When LaAg2MnCl8 (lanthanum silver manganese chloride) (P-1, triclinic) is calculated with HSE, the calculated minimum direct band gap is 1.58 eV.
When SrMoO3(SeO3) (P-1) is calculated with HSE, the calculated minimum direct band gap is 3.68 eV and the calculated E_g (with SOC) is 3.60 eV.
We ran HSE on Cu4MnSi2S7 (C2, monoclinic) and found that its calculated minimum direct band gap is 2.70 eV.
We ran HSE on Na2Tl3InBr6 (C2/m) and found that its calculated minimum direct band gap is 2.51 eV, its calculated E_g (with SOC) is 2.28 eV and its calculated E_g^dir (with SOC) is 2.38 eV.
We ran HSE on Ag3IrCl2F6 (C2/m, monoclinic) and found that its calculated minimum direct band gap is 0.54 eV.
We ran HSE on NH4Zn(NH3)PO4 (P21/c) and found that its calculated minimum direct band gap is 6.18 eV and its calculated E_g (with SOC) is 6.18 eV.
When Pb3MnBr6Cl2 (C2/m, monoclinic) is calculated with HSE, the calculated minimum direct band gap is 3.81 eV and the calculated E_g (with SOC) is 3.00 eV.
We ran HSE on C30H41KO6Si (R3m, rhombohedral) and found that its calculated minimum direct band gap is 3.92 eV and its calculated E_g (with SOC) is 3.90 eV.
We ran r²SCAN+rVV10 on K3ScU2Se6 (potassium scandium uranium selenide) (C2/m, monoclinic) and found that its calculated minimum direct band gap is 0.12 eV and its calculated E_g (with SOC) is 0.00 eV.
When SmHoBr3 (samarium holmium bromide) (C2/m, monoclinic) is calculated with r²SCAN+rVV10 (remark: 4f levels left out), the calculated minimum direct band gap is 0.84 eV.
We ran HSE on aluminum selenite (P63/m, hexagonal) and found that its calculated minimum direct band gap is 6.41 eV and its calculated E_g (with SOC) is 6.35 eV.
We ran HSE on Li2AgUCl8 (P-1) and found that its calculated minimum direct band gap is 2.19 eV.
When ordered ZrI0.5Br2.5 (Amm2, orthorhombic) is calculated with HSE, the calculated minimum direct band gap is 1.00 eV, the calculated E_g (with SOC) is 0.84 eV and the calculated E_g^dir (with SOC) is 0.99 eV.
When lanthanum indate (P63/mmc, hexagonal) is calculated with GW (G0W0 from r²SCAN), the calculated minimum direct band gap is 4.23 eV, the spectral weight of the quasiparticle peak at the VBM is 0.76, the QP renormalization factor Z_CBM is 0.83, the calculated E_g (with SOC) is 3.95 eV and the calculated E_g^dir (with SOC) is 4.23 eV.
We ran HSE on BiMnO4 (bismuth manganese oxide) (Cmcm, orthorhombic) and found that its calculated minimum direct band gap is 2.49 eV and its calculated E_g (with SOC) is 2.11 eV.
When MnBPO4(OH)2 (P3221, trigonal) is calculated with HSE, the calculated minimum direct band gap is 6.02 eV.
We ran HSE on ZnAlCrO4 (Imma) and found that its calculated minimum direct band gap is 5.13 eV.
When Ca2(SO4)(OH)2 (C2/c, monoclinic) is calculated with HSE, the calculated minimum direct band gap is 7.25 eV and the calculated E_g (with SOC) is 7.07 eV.
We ran HSE on NbRhCuGa intermetallic (F-43m, cubic) and found that its calculated minimum direct band gap is 1.31 eV and its calculated E_g (with SOC) is 0.51 eV.
When Sr2MgBr6 (P21/c) is calculated with r²SCAN+rVV10, the calculated minimum direct band gap is 5.15 eV.
We ran r²SCAN on Ti2NiPtGe2 (Pm) and found that its calculated minimum direct band gap is 0.76 eV and its calculated E_g (with SOC) is 0.48 eV.
We ran HSE on Cu(BF4)2 (C2/m) and found that its calculated minimum direct band gap is 4.94 eV.
When CsAcCoO4 (cesium actinium cobalt oxide) (P21/m, monoclinic) is calculated with HSE, the calculated minimum direct band gap is 3.17 eV and the calculated E_g (with SOC) is 3.15 eV.
We ran r²SCAN+rVV10 on 4H-PbI2 (P63mc) and found that its calculated minimum direct band gap is 2.59 eV and its calculated E_g (with SOC) is 1.73 eV. As measured, PbI2 (P63mc) has a band gap of 2.46 eV (nanostructure, 6 nm, band-edge photoluminescence peak wavelength) and an optical gap of 2.55 eV (nanostructure, 4 nm, 4 K, exciton photoluminescence peak wavelength).
We ran HSE on barium peroxide (Cmce, orthorhombic) and found that its calculated minimum direct band gap is 4.42 eV and its calculated E_g (with SOC) is 4.39 eV.
We ran HSE on CoPa2SnO8 (Cmmm) and found that its calculated minimum direct band gap is 4.30 eV and its calculated E_g (with SOC) is 4.08 eV.
When MgCdGe2P4 (I-4, tetragonal) is calculated with HSE, the calculated minimum direct band gap is 2.18 eV and the calculated E_g (with SOC) is 2.17 eV.
We ran HSE on Zn2GeSiP4 (I-4, tetragonal) and found that its calculated minimum direct band gap is 2.07 eV and its calculated E_g (with SOC) is 1.89 eV.
When TcO3Cl (P21/c, monoclinic) is calculated with HSE, the calculated minimum direct band gap is 4.40 eV and the calculated E_g (with SOC) is 4.35 eV.
When orthorhombic CrVO4 (Cmcm) is calculated with r²SCAN+U, the calculated minimum direct band gap is 2.67 eV.
When Ba2LuInSe5 (barium lutetium indium selenide) (Cmc21, orthorhombic) is calculated with HSE, the calculated minimum direct band gap is 2.09 eV, the calculated E_g (with SOC) is 1.96 eV and the calculated E_g^dir (with SOC) is 1.96 eV.
When SeBrCl3 (Cc) is calculated with HSE, the calculated minimum direct band gap is 3.33 eV and the calculated E_g (with SOC) is 3.20 eV.